{"compound": "monoclinic MgSn2O3", "space_group": "C2/m", "method": "HSE06+D3", "shortest bond length from Mg to its first coordination sphere [Å]": 2.006, "d_max from Mg to its first coordination shell [Å]": 2.007}
{"compound": "brannerite-type ZnV2O6", "space_group": "C2/m", "system": "(010) in-plane biaxial strain of +1.5%", "method": "r2SCAN0", "computed band gap Eg [eV]": 4.69, "experiment": "unstrained ZnV2O6 (C2/m): band gap 2.09 eV (powder, diffuse reflectance)"}